Calculated properties

compound, symmetry, system, functional, remark, result, observed
MgCd2SSe2, P3m1, -, PET-OMat-S (machine-learned potential), -, volume 22 Å³/atom, -
FeCo4Sn5, P4/mmm, -, DFT-LDA, -, density of states within about 0.2 eV of the Fermi level 0.898 states/eV per atom; spin polarisation near the Fermi level -43.22 %; largest spin moment on one atom 1.270 μB, -
C6H6INO, "P21, no. 4", external pressure of 1 GPa, DFT-LDA, doubtful, mean electron effective mass 4.88 m_e, -
MgMn2SnO6 (magnesium manganese tin oxide), "R3, no. 146", -, MACE-MPA-0 (machine-learned potential), -, lowest optical phonon at the zone centre (negative if imaginary) 147.4 cm⁻¹, -
indium oxide, "C2/m, no. 12", -3% (001) biaxial strain, DFT (PBEsol), doubtful, hole mass (harmonic mean over directions) 1.820 m_e, -
Y3TaO7 (yttrium tantalum oxide), "Cmcm, no. 63", "+6.75% shear, axes [001] and [100]", GW (G₀W₀@r²SCAN), -, theoretical band gap 5.3 eV, -
Cu2MgGeSe4, I-4, -, PET-OMAD-S (machine-learned potential), -, elastic constant C44 31.54 GPa; Poisson's ratio (Hill average) 0.335; longitudinal speed of sound in a polycrystal 4.277 km/s; transverse speed of sound in a polycrystal 2.129 km/s; elastic Debye temperature 252.9 K, -
IrWO4 (iridium tungsten oxide), "I41md, no. 109", uniaxial strain ε = +0.8% along [100], r2SCAN meta-GGA, -, volume 11 Å³/atom, -
Cu2HgSiS4, I-42m, at 8 GPa, HSE06 hybrid DFT, -, theoretical band gap 1.9 eV, -
intermetallic PuIn2, "P6/mmm, no. 191", -, rMS-RPBEl, not the ground state, density of states within about 0.2 eV of the Fermi level 2.164 states/eV per atom; mean Fermi velocity 1.471 10⁵ m/s; spin polarisation near the Fermi level 72.94 %; largest spin moment on one atom 5.574 μB, -
MgHg2S3 (magnesium mercury sulfide), "Cc, no. 9", -, DFT-LDA, doubtful: it includes the strain energy of another functional's geometry, energy relative to the Imm2 order 0.313 meV/atom, -
MgCu3, Pmmn, -, EAM (force field), doubtful: it relaxed to a cell whose proportions differ from the given one's by over 8%, shear modulus (Hill average) 24.56 GPa; Young's modulus (Hill average) 68.37 GPa; Poisson's ratio (Hill average) 0.392; longitudinal speed of sound in a polycrystal 4.804 km/s; transverse speed of sound in a polycrystal 2.027 km/s; elastic Debye temperature 277.1 K, -
intermetallic TaRh3, "P63/mmc, no. 194", -, r2SCAN meta-GGA, -, formation energy -0.6 eV/atom, -
BaNaOH, "P4/nmm, no. 129", -, DFT (PBEsol), -, theoretical band gap 1.9 eV, -
C6H6N4O2, P-1, at 2 GPa, DFT-LDA, -, theoretical smallest direct gap 2.216 eV, -
AlGa4NP4, R3m, -, DFT (PBEsol), -, formation energy -0.4 eV/atom, -
C5H5BrClN, "Pca21, no. 29", external pressure of 1.5 GPa, DFT-LDA, -, mean electron effective mass 2.68 m_e, -
Cs2PtIClBr2, Pm, -, r2SCAN meta-GGA, -, bulk modulus 9 GPa, -
tungsten trioxide, "P6/mmm, no. 191", at the lattice parameters of UO3, r2SCAN meta-GGA, -, reflectance at 589 nm 47.89 %; refractive index at 589 nm 4.354; extinction coefficient at 589 nm 2.181; refractive index at 193 nm 1.119; extinction coefficient at 193 nm 1.670, unstrained WO3 (P21/c): refractive index 2.3
C6H8N2, "P21/c, no. 14", external pressure of 1.5 GPa, r²SCAN+D3(BJ), -, lattice constant a 5.232 Å; lattice constant b 4.734 Å; lattice constant c 10.44 Å; density 1.445 g/cm³; mean distance to the nearest neighbour 1.149 Å; shortest distance from N to its first shell of neighbours 1.330 Å, -
O2BrF, Cc, -, HSE06+D3, -, density 3.135 g/cm³; mean distance to the nearest neighbour 1.649 Å; β of the conventional cell 118.3 °; mean distance from the Br site to its 2 nearest neighbours 1.593 Å, -
Sc4Fe2O (scandium iron oxide), "I4/mmm, no. 139", at the lattice parameters of Sc4Ga2O, r2SCAN meta-GGA, -, net magnetic moment 0.5 μB/atom, -
xenon, "Im-3m, no. 229", -, r²SCAN+D3(BJ), -, volume 63 Å³/atom, -
SnGe6Se3Te4, R3m, "+1.5% biaxial strain in the (0001) plane, other dimensions held", rev-vdW-DF2, doubtful, mean electron effective mass 0.32 m_e, -
intermetallic Li7Au2, "P-31m, no. 162", -, BEEF-vdW, -, density of states within about 0.2 eV of the Fermi level 0.352 states/eV per atom, -
SrAuAs (strontium gold arsenide), "P-6m2, no. 187", +2.4% (0001) biaxial strain, r2SCAN meta-GGA, -, "density of states within about 0.2 eV of the Fermi level 0.141 states/eV per atom; energy relative to the unstrained cell 15.21 meV/atom; mean in-plane stress, positive in tension 3.993 GPa", -
CsMnFeO6 (cesium manganese iron oxide), "P-31m, no. 162", -, PBEsol+DMFT, not the ground state, largest lasting moment of a d shell in the paramagnet 2.073 μB; largest instantaneous moment of a d shell 2.600 μB, -
La2MnPt3As4 (lanthanum manganese platinum arsenide), "P-4m2, no. 115", alternating spin-up and spin-down (001) planes, DFT (PBEsol), -, net magnetic moment 0.0 μB/atom, -
BiSbSe3, "P-1, no. 2", -, MACE-MPA-0 (machine-learned potential), -, transverse speed of sound in a polycrystal 1.229 km/s; elastic Debye temperature 128.4 K, -
Sc2Ni9Ga, P4/mmm, "+2.4% biaxial strain in the (001) plane, other dimensions held", DFT-LDA, doubtful, "energy relative to the unstrained cell 15.97 meV/atom; mean in-plane stress, positive in tension 8.826 GPa", -
TiRh, P4/mmm, +1% biaxial strain in the (001) plane, CHGNet 0.3.0 (machine-learned potential), -, volume 15 Å³/atom, unstrained TiRh (P4/mmm): volume 14.60 Å³/atom (diffraction)
MgAu4Sb2, P42/mnm, -, HSE06 hybrid DFT, -, density of states within about 0.4 eV of the Fermi level 0.207 states/eV per atom, -